HSE06 gives Zn₄Si₁₀O₂₃F₂ (P1, triclinic) a calculated direct gap Eg^dir of 5.87 eV. HSE06 gives CsPbF₃ (R3c, rhombohedral) a calculated direct gap Eg^dir of 4.83 eV. HSE06 gives Mg₂TiGeO₆ (R3, rhombohedral) a calculated direct gap Eg^dir of 5.08 eV and a calculated SOC-corrected band gap of 5.02 eV. HSE06 gives Ga₂(SeO₄)₃ (R3̄, rhombohedral) a calculated direct gap Eg^dir of 4.96 eV, a ρ of 4.02 g/cm3 and a decomposition energy (negative if stable) of -14 meV per atom. Experiment gives it a density of 4.1 g/cm³ (rhombohedral, powder). HSE06 predicts that Lu5Y5Pt8Cu2Sn2Sb8 (I-4) has a calculated direct gap Eg^dir of 0.48 eV. HSE06 gives Chevrel-phase MgMo₃Se₄ (P1̄, triclinic) a calculated direct gap Eg^dir of 2.05 eV. r2SCANh gives Sr3Bi2O6 (R3c) a calculated direct gap Eg^dir of 3.81 eV, a ρ of 6.55 g/cm3 and a decomposition energy (negative if stable) of 161 meV per atom. HSE06 gives AgInGa₂As₂S₂ (Pmc2₁, orthorhombic) a calculated direct gap Eg^dir of 1.19 eV, a calculated SOC-corrected band gap of 1.14 eV, a ρ of 5.02 g/cm3 and a decomposition energy (negative if stable) of 21 meV per atom. HSE06 predicts that Li₂Ra₂(SO₄)₃ (P2₁3, cubic) has a calculated direct gap Eg^dir of 7.30 eV and a ρ of 4.83 g/cm3. HSE06 gives Zn₂Mn₂GeO₈ (C2/m, monoclinic) a calculated direct gap Eg^dir of 2.83 eV. HSE06 predicts that KAl3SnP4 (P63mc) has a calculated direct gap Eg^dir of 2.11 eV. HSE06 predicts that GaAl₃O₆ (Cm, monoclinic) has a calculated direct gap Eg^dir of 5.90 eV, a calculated SOC-corrected band gap of 5.72 eV, a ρ of 4.27 g/cm3 and a decomposition energy (negative if stable) of 16 meV per atom. Experiment gives GaAl3O6 (alloy, R-3c) a band gap of 7.88 eV (film, XPS energy-loss onset).